Computed values

Calculations on Mo2N in I41/amd, no. 141 with r²SCAN+rVV10 yield an atomic volume of 11.9 Å³ per atom. Experimentally, Mo2N (I41/amd) has a volume of 11.76 Å³/atom (diffraction).

Calculations on Lu2Si2O7 in Fd-3m, no. 227 with DFT-r2SCAN yield an atomic volume of 9.8 Å³ per atom. Experimentally, Lu2Si2O7 (C2/m) has a volume of 12.51 Å³/atom (293 K, diffraction).

With rev-vdW-DF2, we obtain for 1T-NbS2 in P-3m1, no. 164 (external pressure of 0.5 GPa) an atomic volume of 19.0 Å³ per atom.

Calculations on La2FeZnO6 in R-3 with DFT-PBEsol (remark: doubtful) yield an atomic volume of 11.5 Å³ per atom.

Calculations on C6H12Se2 in P-1 with PET-MAD-S 1.6+D3(BJ) (machine-learned potential) yield an atomic volume of 10.4 Å³ per atom.

Calculations on Mn2Fe3AlS8 in R-3m with HISS yield an atomic volume of 18.9 Å³ per atom.

With PET-OMat-S (machine-learned potential), we obtain for Fe4Cd3Ge in P4/mmm an atomic volume of 15.2 Å³ per atom.

With DFT-PBEsol, we obtain for VTiGe2 in Pmm2, no. 25 an atomic volume of 14.8 Å³ per atom.

With HSE06+D3(BJ), we obtain for C34H24Te2 in C2/c, no. 15 an atomic volume of 10.2 Å³ per atom.

With Stillinger-Weber (force field), we obtain for ZnHg4Se4Te in Imm2, no. 44 (-2% biaxial strain parallel to (001)) an atomic volume of 27.6 Å³ per atom.

Calculations on Mo2NiPt in Pmm2 (at 6 GPa) with r²SCAN+SOC yield an atomic volume of 13.8 Å³ per atom.

Calculations on Hf5Zn4Al in P4/mmm with r²SCAN+SOC yield an atomic volume of 17.8 Å³ per atom.

With PET-OMat-S (machine-learned potential), we obtain for ordered Ge0.75Sn0.25C in Pm, no. 6 an atomic volume of 14.8 Å³ per atom.

With CHGNet 0.3.0 (machine-learned potential), we obtain for Sb2RuFeO6 in Cm, no. 8 ([100] axis strained uniaxially by -1.5%) (remark: doubtful: it relaxed to a cell whose proportions differ from the given one's by over 8%) an atomic volume of 14.5 Å³ per atom.

Calculations on Pt3Rh in Pm-3m, no. 221 (+2.4% biaxial strain parallel to (001)) with HISS yield an atomic volume of 14.7 Å³ per atom.

Calculations on HfCo2P2 in I4/mmm with WC yield an atomic volume of 12.4 Å³ per atom.

With r²SCAN+D3(BJ), we obtain for WNb2TaSe8 in Pmm2, no. 25 an atomic volume of 21.8 Å³ per atom.

With DFT-r2SCAN, we obtain for TaCr8 in I4/mmm, no. 139 an atomic volume of 12.0 Å³ per atom.

Calculations on Nb3Mn in P4/nmm with HSE12 (remark: not the ground state; doubtful) yield an atomic volume of 17.8 Å³ per atom.

With HSE03, we obtain for Ag3Cd in Pm-3m an atomic volume of 18.5 Å³ per atom.

Calculations on NbTiSi4 in C2/m, no. 12 (+3% biaxial strain parallel to (001)) with DFT-PBEsol yield an atomic volume of 14.9 Å³ per atom.

With AM05, we obtain for MgCd3O4 in Pmmm (+1.5% biaxial strain in the (001) plane) an atomic volume of 12.4 Å³ per atom.

With DFT-PBEsol, we obtain for SnZnRb2Te4 in I-42m, no. 121 ([001] axis strained uniaxially by -1%) an atomic volume of 33.6 Å³ per atom.

Calculations on W2Si in P-31m with MS2 yield an atomic volume of 17.5 Å³ per atom.